Simulation summary

rev-vdW-DF2 predicts that Ca2Ir3As4 in P4mm (uniaxially strained by -1.5% along [001]) has an average DOS within approximately ±0.2 eV of the Fermi level of 0.402 states/eV per atom. HSE06+D3 gives C4H6N2S2Pb in Pmmn a computed smallest valence-to-conduction band gap at the same k-point of 4.255 eV. CHGNet 0.3.0 (machine-learned potential) gives hcp Sn (remark: doubtful: it relaxed to a cell whose proportions differ from the given one's by over 8%) a mean atomic volume of 28.4 Å^3/atom. Experiment gives Sn (I41/amd) a volume of 27.06 Å³/atom (298 K, diffraction). WC predicts that ZrRuSi in P-62m (sheared by +1.2% between the [1-100] and [0001] axes) has an average DOS within approximately ±0.2 eV of the Fermi level of 0.472 states/eV per atom. r²SCAN+rVV10+SOC gives NbNi3 in Pmmn (+1.5% shear strain between [010] and [100]) an average DOS within approximately ±0.2 eV of the Fermi level of 0.619 states/eV per atom. LDA (VWN) gives LaHgSbS in R-3m a computed band gap of 0.00 eV. PBEsol predicts that MnCoP in P-62m has a lowest zone-center optical phonon frequency (negative if imaginary) of 174.3 cm-1. MS-PBEl predicts that TiCrB4 in P6/mmm (on the lattice of MnCrB4) has an average DOS within approximately ±0.4 eV of the Fermi level of 0.391 states/eV per atom. r²SCAN gives NaCa4Ta3O12 in Im-3m a heat of formation of -3.01 eV per atom. r²SCAN predicts that Zr3Bi2Sb in Cmcm has a unit cell dimension a of 3.849 Å, a cell parameter along the b axis of 10.72 Å, a c-axis lattice parameter of 14.43 Å, a density ρ of 9.077 g/cm³, an average nearest-neighbor distance ⟨d_NN⟩ of 2.930 Å and a distance from bismuth to the closest atom in its first coordination shell of 2.899 Å. r²SCAN predicts that Ni2AuZn in P4/mmm has a polycrystalline longitudinal elastic wave velocity v_l of 4.669 km/s, an aggregate shear-wave velocity V_S of 2.345 km/s and an elastic-constant Debye temperature T_D of 334.4 K. HISS gives Hf5Mn4Fe in P4/mmm (remark: doubtful: it relaxed to a cell whose proportions differ from the given one's by over 8%) a mean atomic volume of 18.1 Å^3/atom.